MgHg2Te3 (space group Imm2, orthorhombic) / DFT-HSE06 / calculated minimum direct band gap 0.94 eV / calculated E_gap with SO coupling 0.66 eV
CaCuIn2 (space group Cmcm, orthorhombic) / DFT-r2SCAN / average volume per atom 22.1 Å³ per atom [measured: volume 22.09 Å³/atom (diffraction)]